Computed values

When rutile TiO2 [P42/mnm] is calculated with DFT (LDA), the stiffness matrix element C44 is 127.3 GPa, the Hill-averaged Poisson ratio is 0.307, the polycrystalline longitudinal elastic wave velocity v_l is 9.548 km s⁻¹, the S-wave velocity of the polycrystalline material is 5.039 km s⁻¹ and the Debye temperature from elastic constants is 777.0 K. In the lab, it shows a C44 of 124.43 GPa (rutile, single crystal, 298 K), a Poisson's ratio of 0.28 (296 K, purity 99.6%, sample density 4.01 g/cm3), a longitudinal speed of sound of 9.21 km/s (rutile), a transverse speed of sound of 5400 m/s (rutile, average value) and a Debye temperature of 758 K (rutile, single crystal, calorimetric, low-temperature limit, helium range).
When Pb2CSi [P-4m2] is calculated with PET-OMAD-S (machine-learned potential), the stiffness matrix element C44 is 34.08 GPa, the highest Gamma-point phonon wavenumber of the calculated cell is 441.8 cm⁻¹, the Hill-averaged Poisson ratio is 0.302, the polycrystalline longitudinal elastic wave velocity v_l is 3.533 km s⁻¹, the S-wave velocity of the polycrystalline material is 1.880 km s⁻¹ and the Debye temperature from elastic constants is 218.0 K.
We ran rev-vdW-DF2 on Pb2Sn2TeSSe2 [P4/mmm, no. 123] (superlattice period 1 + 1) and found that its stiffness matrix element C44 is 15.72 GPa, its Hill-averaged Poisson ratio is 0.259, its polycrystalline longitudinal elastic wave velocity v_l is 3.496 km s⁻¹, its S-wave velocity of the polycrystalline material is 1.994 km s⁻¹ and its Debye temperature from elastic constants is 211.8 K.
We ran DFT (LDA) on rutile SnO2 [P42/mnm, no. 136] and found that its stiffness matrix element C44 is 102.0 GPa, its Hill-averaged Poisson ratio is 0.291, its polycrystalline longitudinal elastic wave velocity v_l is 6.718 km s⁻¹, its S-wave velocity of the polycrystalline material is 3.645 km s⁻¹ and its Debye temperature from elastic constants is 533.0 K. When it is measured, the C44 is 103 GPa (single crystal, ultrasonic pulse superposition), the Poisson's ratio is 0.29 (298 K), the longitudinal speed of sound is 6.91 km/s (polycrystal, ultrasonic), the transverse speed of sound is 3.81 km/s and the Debye temperature is 554.8 K (rutile, 298 K, from elastic constants, Hill average of measured single-crystal constants).
When Mo2TeSSe2 [R3m] (1 + 1 superlattice) is calculated with PET-MAD-S 1.6+D3(BJ) (machine-learned potential), the stiffness matrix element C44 is 8.90 GPa and the Hill-averaged Poisson ratio is 0.226.
We ran SevenNet-0 (machine-learned potential) on BaSrNbTiO6 [P4/mmm] (2 + 2 superlattice) and found that its stiffness matrix element C44 is 70.51 GPa.
We ran SevenNet-0 (machine-learned potential) on BaSrTiRuO6 [P4/mmm, no. 123] (superlattice period 2 + 2) and found that its stiffness matrix element C44 is 76.74 GPa, its Hill-averaged Poisson ratio is 0.294, its polycrystalline longitudinal elastic wave velocity v_l is 6.384 km s⁻¹, its S-wave velocity of the polycrystalline material is 3.448 km s⁻¹ and its Debye temperature from elastic constants is 489.5 K.
We ran MACE-MPA-0 (machine-learned potential) on GaSbAl2N2As2 [P3m1, no. 156] (superlattice period 1 + 1) and found that its stiffness matrix element C44 is 11.38 GPa.
When HfZrMo2N4 [P-6m2, no. 187] (superlattice period 1 + 1) is calculated with PET-MAD-S 1.6 (machine-learned potential), the stiffness matrix element C44 is 140.5 GPa, the Hill-averaged Poisson ratio is 0.223, the polycrystalline longitudinal elastic wave velocity v_l is 6.581 km s⁻¹, the S-wave velocity of the polycrystalline material is 3.929 km s⁻¹ and the Debye temperature from elastic constants is 582.4 K.
When CoPt2Ni2 [R3m, no. 160] is calculated with EAM (force field), the stiffness matrix element C44 is 54.73 GPa, the Hill-averaged Poisson ratio is 0.365, the polycrystalline longitudinal elastic wave velocity v_l is 4.253 km s⁻¹, the S-wave velocity of the polycrystalline material is 1.963 km s⁻¹ and the Debye temperature from elastic constants is 284.4 K.
We ran DFT-PBE on Zn4TeSeS2 [P-4m2] (1 + 1 superlattice) and found that its stiffness matrix element C44 is 37.01 GPa, its Hill-averaged Poisson ratio is 0.292, its polycrystalline longitudinal elastic wave velocity v_l is 4.476 km s⁻¹, its S-wave velocity of the polycrystalline material is 2.428 km s⁻¹ and its Debye temperature from elastic constants is 282.8 K.
When WMoS4 [P-6m2, no. 187] is calculated with GFN1-xTB (tight binding) (remark: doubtful: it relaxed to a cell whose proportions differ from the given one's by over 8%), the stiffness matrix element C44 is 9.72 GPa and the Hill-averaged Poisson ratio is 0.278.
When BaSrCuO2Te [P4/mmm, no. 123] (superlattice period 2 + 2) is calculated with MACE-MPA-0 (machine-learned potential), the stiffness matrix element C44 is 26.25 GPa, the Hill-averaged Poisson ratio is 0.269, the polycrystalline longitudinal elastic wave velocity v_l is 4.178 km s⁻¹, the S-wave velocity of the polycrystalline material is 2.350 km s⁻¹ and the Debye temperature from elastic constants is 281.7 K.
We ran PET-MAD-S 1.6 (machine-learned potential) on In2PSb [P-4m2, no. 115] and found that its stiffness matrix element C44 is 32.03 GPa, its highest Gamma-point phonon wavenumber of the calculated cell is 279.4 cm⁻¹, its Hill-averaged Poisson ratio is 0.299, its empirically predicted hardness H_V is 3.683 GPa, its polycrystalline longitudinal elastic wave velocity v_l is 4.012 km s⁻¹ and its S-wave velocity of the polycrystalline material is 2.149 km s⁻¹.
When YScIn2Al2N6 [P3m1, no. 156] (superlattice period 1 + 1) is calculated with SevenNet-0 (machine-learned potential), the stiffness matrix element C44 is 80.04 GPa, the Hill-averaged Poisson ratio is 0.334, the polycrystalline longitudinal elastic wave velocity v_l is 6.759 km s⁻¹, the S-wave velocity of the polycrystalline material is 3.375 km s⁻¹ and the Debye temperature from elastic constants is 497.6 K.
We ran MACE-MPA-0 (machine-learned potential) on HfZrW2N4 [P-6m2] (1 + 1 superlattice) and found that its stiffness matrix element C44 is 77.96 GPa, its Hill-averaged Poisson ratio is 0.307, its polycrystalline longitudinal elastic wave velocity v_l is 5.209 km s⁻¹, its S-wave velocity of the polycrystalline material is 2.749 km s⁻¹ and its Debye temperature from elastic constants is 411.8 K.